Simulation summary

At the rigid-ion Morse (force field) level, barium oxide (#194) shows a volume of 25.9 Å³/atom.
At the MACE-MPA-0 (machine-learned potential) level, scandium yttrium lutetium oxide (ScYLu2O6) (#155) (under 3 GPa) shows a volume of 13.5 Å³/atom.
At the PET-OMat-S (machine-learned potential) level, ZrTiVN3 (P3m1) shows a volume of 10.2 Å³/atom.
At the Stillinger-Weber (force field) level, ZnCdSSe (#156) (+1.5% isotropic strain within the (0001) plane) shows a volume of 24.2 Å³/atom.
When Pb2Au (I4/mcm) is measured, the volume is 25.13 Å³/atom (diffraction). At the LDA level, Pb2Au (I4/mcm) shows a volume of 24.6 Å³/atom.
At the r²SCAN level, Y2HfTiO7 (Cm) (at 10 GPa) shows a volume of 11.8 Å³/atom.
According to Stillinger-Weber (force field), ZnHg3S2Se2 (#156) has a volume of 25.1 Å³/atom.
According to LDA, wurtzite SiGe (P63mc) has a volume of 20.6 Å³/atom.
According to GGA-PBEsol, antiperovskite InCo3N has a volume of 10.9 Å³/atom.
According to GGA-PBEsol, GaBNP (#156) has a volume of 11.7 Å³/atom.
According to PET-OMAD-S+D3(BJ) (machine-learned potential), zinc tin nitride (#156) has a volume of 13.2 Å³/atom.
Measurements on unstrained SrCO3 (Pnma) find a volume of 12.84 Å³/atom (diffraction). According to r²SCAN, calcite-type strontium carbonate (-3% strain applied along the [1-100] axis) has a volume of 14.4 Å³/atom.
At the optB88-vdW level, ordered Hg0.5Zn0.5Se (#156) (+2.4% strain applied along the [1-100] axis) shows a volume of 27.1 Å³/atom.
At the PET-OMat-S+D3(BJ) (machine-learned potential) level, scandium indium gallium nitride (Sc4InGaN6) (#12) shows a volume of 11.2 Å³/atom.
At the PBE+U level, NiHf2O5 (Cmcm) shows a volume of 13.4 Å³/atom.
At the MACE-MPA-0 (machine-learned potential) level, lanthanum yttrium scandium oxide (LaYSc2O6) (#121) shows a volume of 13.0 Å³/atom.